strontium phosphide (Sr3P2) (I-42d) was studied in r²SCAN+rVV10, where its volume per atom equals 30.0 Å³/atom.
Within DFT (r2SCAN), a (211)-oriented surface of V3Zn (Pm-3n) is found to have a surface formation energy of 2.17 J/m².
Within DFT (r2SCAN), ordered TiGe0.25Si0.75 (P2_1/m) is found to have a formation energy of -0.75 eV/atom.
Within r²SCAN with independent particles and HSE06's gap, at long wavelengths, orthorhombic calcium hafnate is found to have a Δn(ω→0) in the IPA of 0.015 and a static refractive index in the independent-particle approximation of 1.95.
Within HSE06+D3, Ga2SnTe (I-42d) is found to have a calculated direct band gap of 0.88 eV, a calculated band gap in the presence of spin-orbit coupling of 0.68 eV, a calculated density of 5.58 g/cc and an energy above the lowest-energy combination of other phases of 46 meV atom⁻¹.
silicon-I was studied in DFT (r2SCAN), where its lattice thermal conductivity along the most conductive direction at 300 K (BTE, r2SCAN) equals 159.73 W/mK.
Sc2BiS (R-3m) was studied in anisotropic Eliashberg theory in r²SCAN, where its anisotropic Migdal–Eliashberg critical temperature T_c calculated with r²SCAN equals 1.5 K.
Within Boltzmann equation in r²SCAN, with Se's mass set to 32.1, CuMg2GaSe4 (I-42m) (temperature: 300, mass of: Se, mass: 32.1) is found to have a wave-like tunneling fraction of the lattice thermal conductivity at 300 K from the Boltzmann transport equation in r2SCAN with the mass of one element altered of 2.86 %, a four-phonon scattering fraction for heat-carrying modes at 300 K from the Boltzmann transport equation with r2SCAN and an altered atomic mass for one element of 16.0 %, a κ-weighted median phonon MFP at 300 K with mass substitution on one element (Boltzmann transport, r2SCAN meta-GGA) of 114.6 nm, a r2SCAN phonon thermal conductivity in the a direction at 300 K from Boltzmann transport theory with one element's mass artificially altered of 5.73 W/mK, a b-axis lattice thermal conductivity at 300 K (BTE, r2SCAN) with the atomic mass of one element changed of 5.73 W/mK and a κ_L along c at 300 K (r2SCAN BTE, mass of one atomic species changed) of 5.08 W/mK.
SrMg2Zn4 (Immm) was studied in DFT (r2SCAN), where its shear modulus G equals 14 GPa and its elastic modulus (E) equals 38 GPa.
A (210)-oriented surface of NaSrZrSbO6 (F-43m) was studied in DFT (r2SCAN) (remark: may be polar), where its surface formation energy equals 1.61 J/m².
Within DFT (r2SCAN), Mn3SnC (Pm-3m) is found to have a net spin moment of 0.00 μB per atom. Experimentally, Mn3SnC (Pm-3m) has a saturation moment per atom of 0.42 μB (perovskite, ferromagnetic, per Mn atom).
Mg2Pd2Ga (Immm) was studied in G0W0@r²SCAN, where its excited-electron lifetime at 2 eV from one-shot GW equals 7.3 fs, its inelastic mean free path of electrons at 2 eV from one-shot GW equals 6.9 nm, its inelastic mean free path of electrons at 5 eV from one-shot GW equals 2.3 nm, its inelastic lifetime τ of 2 eV holes in the G0W0 approximation equals 13.4 fs and its hot-hole inelastic mean free path λ_h at 2 eV from one-shot GW equals 5.4 nm.
Within Boltzmann equation in r²SCAN+rVV10, LiGe3SbTe5 (R3m) is found to have a ratio of coherence conductivity κ_c to total lattice thermal conductivity κ_L at 300 K (BTE with the r2SCAN functional) of 24.00 %, a κ_ph anisotropy ratio (max/min, 300 K, r2SCAN-BTE) of 2.62, a worst-direction phonon thermal conductivity k_ph at 300 K (Boltzmann transport, r2SCAN) of 0.48 W/mK, a mean phonon Γ/ω at 300 K (r2SCAN BTE) of 6.00 % and an average lattice thermal conductivity at 300 K from the Boltzmann transport equation with r2SCAN of 1.00 W/mK.
Within r²SCAN+rVV10, MgGeSb2 (I-42d) is found to have a volume per atom of 31.0 Å³/atom.
Within r²SCAN+rVV10, Ag2BeSiTe4 (I-4) is found to have a net spin moment of 0.00 μB per atom.
cristobalite-type boron arsenate (temperature: 300, mass of: B, mass: 88.9) was studied in Boltzmann equation in r²SCAN, with B's mass set to 88.9, where its orientation-averaged phonon thermal conductivity at 300 K from the Boltzmann transport equation using r²SCAN and a modified mass for one element equals 34.26 W/mK, its largest principal value of the r2SCAN BTE lattice thermal conductivity tensor at 300 K with the mass of one element artificially altered equals 36.04 W/mK, its lowest directional κ_L at 300 K (r2SCAN, phonon BTE, mass of one element altered) equals 30.71 W/mK, its κ_L,max/κ_L,min at 300 K (r²SCAN, BTE, mass of one element modified) equals 1.17, its isotopically pure average lattice thermal conductivity at 300 K (r2SCAN, BTE, one element's mass changed) equals 36.51 W/mK and its mean relative phonon linewidth at 300 K (BTE, r2SCAN, one element's mass changed) equals 0.91 %.
Within linear response in r²SCAN, Li5CuAl2 (Pbam) is found to have an electron-phonon coupling constant of 0.49.
Within TASK, Mg3Ge2O5(OH)4 (P31m) is found to have a calculated difference between the minimum direct gap and the fundamental gap with the TASK functional of 0.00 eV.
Within BSE on r²SCAN, SrZr(BO3)2 (R-3) is found to have a linear dichroism in O K-edge XAS of 1.80 Mb and a BSE core-exciton binding energy of the first O K-edge peak of 2.3 eV.
Sr4Cd3Si5 (P-6m2) was studied in phonons alone in r²SCAN, at 300 K, where its electron λ_mfp (300 K, r2SCAN, any SOC correction applied) equals 10.5 nm and its ρ_ph(300 K) equals 51.06 μΩ cm.
GaAlSb2 (R3m) was studied in hybrid DFT (HSE06), where its calculated direct band gap equals 1.05 eV and its calculated band gap in the presence of spin-orbit coupling equals 0.82 eV.
Cu2GaTe3 (Cc) was studied in DFT (r2SCAN) (remark: without scattering by electrons; metallic, and in good metals electrons carry most of the heat; the lattice part leaves out scattering by electrons, so may be too high), where its κ_L along a at 300 K (BTE, r2SCAN) equals 14.15 W/mK, its lattice thermal cond. κ_latt ∥ b (T = 300 K, r2SCAN, Boltzmann eq.) equals 13.46 W/mK, its c-axis κ_lat at 300 K from first-principles Boltzmann transport (r²SCAN) equals 14.17 W/mK, its average LTC at 300 K excluding isotope scattering, from r2SCAN Boltzmann transport calculations equals 14.13 W/mK and its lattice thermal conductivity along the most conductive direction at 300 K (BTE, r2SCAN) equals 14.48 W/mK.
CaMg4Cu2 (P4_2/mnm) was studied in linear response in r²SCAN, where its electron-phonon coupling constant equals 0.24.
Within r²SCAN+rVV10, CaAg2S2 (P-3m1) is found to have a shear modulus G of 30 GPa and an elastic modulus (E) of 78 GPa.
BiGaTe (Pnma) was studied in r²SCAN+rVV10, where its formation energy equals -0.25 eV/atom.
BaYCuTe3 (Cmcm) was studied in AMSET without the carriers' screening of phonons (r²SCAN's bands fitted to HSE06's, with spin-orbit coupling), where its n-type carrier mobility at 900 K computed with AMSET equals 12 cm²/Vs, its peak n-type thermoelectric power factor S²σ at 900 K from AMSET equals 5.7 μW/(cm K²), its AMSET-predicted Seebeck coefficient α at 900 K for 10¹⁹ cm⁻³ electron doping equals -360 μV K⁻¹, its peak n-type ZT at 900 K with an assumed lattice thermal conductivity equals 0.38, its μ_e (AMSET, 900 K, second-best axis) equals 8 cm²/Vs and its polar optical phonon scattering rate of electrons in the pure crystal at 900 K equals 298.8 per ps.
BaVS3 (Cmc21) was studied in time-dependent r²SCAN, where its energy of the dominant peak in the electron energy-loss spectrum from time-dependent DFT equals 23.4 eV.
Hg2Cd (I4/mmm) was studied in r²SCAN, for the best-conducting or the mean polarisation, where its lowest plasmon energy (best-conducting or mean polarization) equals 6.73 eV.
α-titanium nitride bromide was studied in HSE06+D3, where its volume per atom equals 17.5 Å³/atom. When it is measured, the volume is 18.26 Å³/atom (diffraction).
Within r²SCAN, intrinsic part, bands filled at 300 K, zeta-phase Ta4C3 is found to have an unconventional spin Hall conductivity (r²SCAN, spin polarisation along the spin flow) of 32 ħ/e S/cm and a σ_SH (r2SCAN) of -622 ħ/e S/cm.
Within r²SCAN with independent particles and HSE06's gap, where absorption reaches 1 per μm, ordered Sn0.5Ge0.5O2 (I4_1md) (remark: 0.76 eV above the gap) is found to have an E(α = 1 μm⁻¹) of 3.82 eV.
Within DFT (r2SCAN), Cr8Re (I4/mmm) (remark: with spin-orbit coupling) is found to have an energy above the lowest-energy combination of other phases of 43 meV atom⁻¹.